Simulation summary

At the DFT (LDA) level, ordered GaTe0.25Se0.75 in P3m1 (uniaxial [11-20] strain of +0.75%) shows a theoretical band-gap energy of 0.4 eV.

At the PW91 level, ordered In0.5Ga0.5Te in R-3m shows a theoretical band-gap energy of 0.0 eV.

At the HSE06@PBE level, CdS2TeZn2 in Imm2 shows a theoretical band-gap energy of 1.2 eV.

According to PBE+SOC, ordered Sn0.375Si0.125Ge0.5 in P3m1 (-1.5% (11-20) biaxial strain) has a theoretical band-gap energy of 0.0 eV.

At the HSE06@PBE level, inverse spinel magnesium gallate in Imma (uniaxial [010] strain of -0.8%) shows a theoretical band-gap energy of 4.5 eV.

At the DFT-PBE level, anti-NiAs-type niobium mononitride (+1.6% (0001) biaxial strain) shows a theoretical band-gap energy of 0.0 eV. In the lab, unstrained NbN (δ, cubic, Fm-3m) shows a band gap of 0 eV (a metal, no gap).

According to PBE0, the calcium lead tin oxide CaPbSn2O6 in Amm2 has a theoretical band-gap energy of 3.5 eV.

At the DFT (LDA) level, NbFeN2 in P-4m2 (remark: doubtful) shows a theoretical band-gap energy of 0.0 eV.

At the DFT-PBE level, face-centered cubic iridium (P = 12 GPa) shows a theoretical band-gap energy of 0.0 eV. As measured, Ir (fcc, Fm-3m) at ambient pressure has a band gap of 0 eV (a metal, no gap).

According to DFT-PBEsol, the vanadium iron nitride VFeN2 in P-4m2 (uniaxial [100] strain of -2%) has a theoretical band-gap energy of 0.0 eV.

At the r2SCAN+rVV10 level, inverse perovskite Ca3OSn (shear strain of +4.5% between the [001] and [110] directions) (remark: doubtful: the gap is so narrow that the bands may be crossed or inverted) shows a theoretical band-gap energy of 0.1 eV.

According to DFT-PBE, ordered Hf0.75Ti0.25S2 in P-4m2 has a theoretical band-gap energy of 0.4 eV.

At the DFT (LDA) level, GePt2SiTi2 in Pmn21 shows a theoretical band-gap energy of 0.0 eV.

According to HSE06@PBE, Ge3SiO8 in P2 has a theoretical band-gap energy of 4.4 eV.

According to GW (G0W0@PBE), WMo3S6Se2 in Pm (-0.5% uniaxial strain along [010]) has a theoretical band-gap energy of 1.3 eV.

According to DFT-PBE, the magnesium zinc oxide Mg4Zn3O7 in R3m has a theoretical band-gap energy of 2.2 eV.

According to PBE+D2, NiCuAl2 in P4/mmm (-3% biaxial strain in the (110) plane) has a theoretical band-gap energy of 0.0 eV.

According to rVV10, ZnSiN2 (zinc silicon nitride) in P3m1 has a theoretical band-gap energy of 0.6 eV.

At the GW (G0W0@LDA) level, CO2 (carbon dioxide) in Fd-3m shows a theoretical band-gap energy of 6.7 eV.

At the DFT-r2SCAN level, CdSb2Si in P4/mmm shows a theoretical band-gap energy of 0.0 eV.

According to DFT-PBEsol, the iridium platinum silicide IrPtSi2 in Pmn21 (shear strain of +1.5% between the [010] and [100] directions) has a theoretical band-gap energy of 0.0 eV.

According to DFT-PBEsol, MgCdSe2 in R3m has a theoretical band-gap energy of 1.2 eV.

At the GW (G0W0@PBE) level, ordered AlAs0.75P0.25 in P-43m shows a theoretical band-gap energy of 1.9 eV.

At the DFT (LDA) level, TaTiRu2Co2 intermetallic in Imm2 (-3% (010) biaxial strain) shows a theoretical band-gap energy of 0.0 eV.

According to PBE0+D3(BJ)-ATM, ordered Ge0.5Si0.5O2 in P63mc has a theoretical band-gap energy of 7.1 eV.

According to DFT-r2SCAN, B2 RuSi ((001)-plane biaxial strain: +1.6%, cell clamped out of plane) has a theoretical band-gap energy of 0.0 eV. Measurements on unstrained RuSi (P213) find a band gap of 0.26 eV (electrical transport).

According to DFT-PBE, Co2NiCu intermetallic in Pmm2 (-1.2% (001) biaxial strain) has a theoretical band-gap energy of 0.0 eV.

At the HSE06@PBE level, ordered Ga0.5Al0.5N in R3m ((0001)-plane biaxial strain: +3%, cell clamped out of plane) shows a theoretical band-gap energy of 3.3 eV.

According to LDA (VWN), rock salt lithium chloride in Fm-3m (under uniaxial strain of +1.6% in the [001] direction, other dimensions fixed) has a theoretical band-gap energy of 6.1 eV. In the lab, unstrained LiCl (Fm-3m) shows a band gap of 9.5 eV (approximate, exciton absorption not clearly separated, optical absorption).

At the DFT-PBE level, ordered Zr0.5Ti0.5S2 in P3m1 shows a theoretical band-gap energy of 0.3 eV.

According to PBE+D3(BJ), ordered Cd0.5Zn0.5O in P-4m2 (keeping the MgZnO2 lattice) (remark: doubtful: so small a gap may close between the k-points) has a theoretical band-gap energy of 0.0 eV.

According to WC, GeMg2O4Zn in R3m (keeping the Mg2CdZnO4 lattice) has a theoretical band-gap energy of 1.7 eV.